First-principles data

DFT (PBEsol) gives Mn₃Ir₂PdNi₆ (Pmm2) a volume of 11.8 Å³ per atom.
PET-OMAD-S (machine-learned potential) gives antimony trisulfide (Sb₂S₃) (R3̄c) (remark: doubtful: it relaxed to a cell whose proportions differ from the given one's by over 8%) a volume of 25.4 Å³ per atom. In the lab, Sb2S3 (Pnma) shows a volume of 24.36 Å³/atom (diffraction).
optB88-vdW gives Mg₂CuScS₄ (I4̄2m) a volume of 22.3 Å³ per atom.
SCAN+rVV10 gives Ta₂W₃Nb₂ (R3̄m) a volume of 16.6 Å³ per atom.
MACE-MPA-0 (machine-learned potential) predicts that RuPtAgAl (F-43m) has a volume of 15.3 Å³ per atom.
OFR2 gives HfSe2 (Pca21) a volume of 22.2 Å³ per atom.
r2SCAN meta-GGA predicts that RuSi₂ (Immm) has a volume of 14.0 Å³ per atom.
DFT (PBEsol) gives Ti₄W₅ (I4/mmm) a volume of 15.8 Å³ per atom.
optPBE-vdW predicts that cinnabar (mercury sulfide) (P3₂21) has a volume of 26.4 Å³ per atom. Experimentally, it has a volume of 23.55 Å³/atom (diffraction).
DFT (PBEsol) predicts that Mg3Pt2In2 (R-3m) has a volume of 18.9 Å³ per atom.
DFT (PBEsol) predicts that LuScCu₂O₂Se₂ (P4mm) has a volume of 14.9 Å³ per atom.
r2SCAN meta-GGA predicts that Ta₃Zr₃VBi₂ (P6̄2m) has a volume of 20.8 Å³ per atom.